Task: estimate the r2SCAN+rVV10 result for Zr2Si2AsTe (P4/nmm, no. 129).
Answer: calculated band gap 0.00 eV

Q: What does DFT (r2SCAN) give for AlHf4N3 (P6_3/mmc, no. 194)?
A: The net magnetic moment is 0.00 μB per atom.

Q: What does hybrid DFT (HSE06) give for CaCl2F8 (P4/mcc)?
A: The calculated least direct gap is 5.44 eV.

Q: What does a learned potential, harmonic, on a structure that the potential relaxed and DFT didn't give for K2Al2As2O7 (P-3m1, no. 164)?
A: The lowest optical phonon at Γ (negative if imaginary) by a learned potential is 56 cm⁻¹, the highest phonon at Γ without the LO shift by a learned potential is 1073 cm⁻¹, the lowest phonon among the waves that double the cell (negative if imaginary) by a learned potential is 34 cm⁻¹, the most imaginary phonon (negative, or 0 if there is none) by a learned potential is 0 cm⁻¹, the top of the phonon spectrum by a learned potential is 1100 cm⁻¹ and the mean phonon frequency by a learned potential is 384 cm⁻¹.

Q: What does r2SCAN, from the optical spectrum give for Y2MgGe2 (P4/mbm, no. 127)?
A: The plasma energy of the free electrons is 2.69 eV.

Task: estimate the hybrid DFT (HSE06) result for SrIn2O4 (Fd-3m).
Answer: calculated least direct gap 3.33 eV, density 6.00 g/cm³ and energy above competing phases 33 meV/atom
As measured, SrIn2O4 (tunnel structure, Pnma) has a band gap of 3.6 eV.

Q: What does r2SCAN+D4 give for baddeleyite-type NbON?
A: The formation energy is -2.06 eV per atom.

Task: estimate the r2SCAN+rVV10 result for Sr2Cu6P5 (I4/mmm, no. 139).
Answer: formation energy -0.54 eV per atom

Q: What does r2SCAN+rVV10 give for Na2AuSb (Cmcm, no. 63)?
A: The calculated Kane energy of the transition across the least direct gap is 0.82 eV and the calculated height of the onset of absorption above the band gap is 0.38 eV.

Task: estimate the DFT (r2SCAN) result for NdTaO4 (P2/c, no. 13) (remark: without LO-TO splitting).
Answer: highest zone-center phonon frequency 806 cm⁻¹

Q: What does DFT (r2SCAN) give for K3Nb2O6 (I4/mmm)?
A: The density is 3.83 g/cm³, the energy above competing phases is 76 meV/atom, the cohesive energy is 5.43 eV/atom and the states at Fermi level is 0.19 per eV per atom.

Q: What does Boltzmann equation in PET-OMAD (on a structure that the potential relaxed and DFT didn't) give for sulvanite-type Cu3NbS4 (temperature: 300)?
A: The mean lattice thermal conductivity at 300 K by the Boltzmann equation in a learned potential is 4.57 W/(m K).
When it is measured, the thermal conductivity is 2.71 W/(m K) (polycrystal, 323 K, laser flash).

Task: estimate the Boltzmann equation in PET-OMat, on a structure that the potential relaxed and DFT didn't result for Na2YbCdSb2 (Pmc2_1, no. 26) (temperature: 300).
Answer: share of the lattice thermal conductivity that is tunnelling between modes at 300 K by the Boltzmann equation in a learned potential 24 %, share of the heat-carrying phonons' scattering that is by four-phonon collisions at 300 K by the Boltzmann equation in a learned potential 14 % and free path beyond which half of the heat is carried at 300 K by the Boltzmann equation in a learned potential 11.6 nm

Q: What does a learned potential, quasi-harmonic to first order, on a structure that the potential relaxed and DFT didn't give for Ba4Hg3 (I-43d)?
A: The mean linear thermal expansion at 300 K by a learned potential is 23.1 10⁻⁶/K, the mean Grüneisen parameter at 300 K by a learned potential is 1.32, the thermal pressure coefficient at 300 K by a learned potential is 1.38 MPa/K, the thermal expansion along a at 300 K by a learned potential is 23.1 10⁻⁶/K, the thermal expansion along b at 300 K by a learned potential is 23.1 10⁻⁶/K and the thermal expansion along c at 300 K by a learned potential is 23.1 10⁻⁶/K.

Q: What does r2SCAN+rVV10 give for AgCd2InSe4 (Pmn2_1, no. 31)?
A: The formation energy is -0.61 eV per atom.

Task: estimate the hybrid DFT (HSE06) result for NaPa2TaO8 (I-42m, no. 121).
Answer: calculated band gap 4.70 eV